First-principles data

hcp scandium [P63/mmc, hexagonal]; DFT-PBEsol; bulk modulus 57 GPa [lab value: bulk modulus 57 GPa (293 K, adiabatic)]
A15 niobium-tin; DFT (LDA); density of states within about 0.2 eV of the Fermi level 1.495 states/eV per atom
rock-salt calcium oxide [Fm-3m, cubic], biaxially strained by +1.2% in the (001) plane; DFT (r2SCAN); hole mass (harmonic mean over directions) 0.888 m_e; energy relative to the unstrained cell 2.773 meV/atom; mean in-plane stress, positive in tension 2.926 GPa
calcite-type magnesium carbonate; PBE+D4; volume 10 Å³/atom [lab value: volume 9.31 Å³/atom (diffraction)]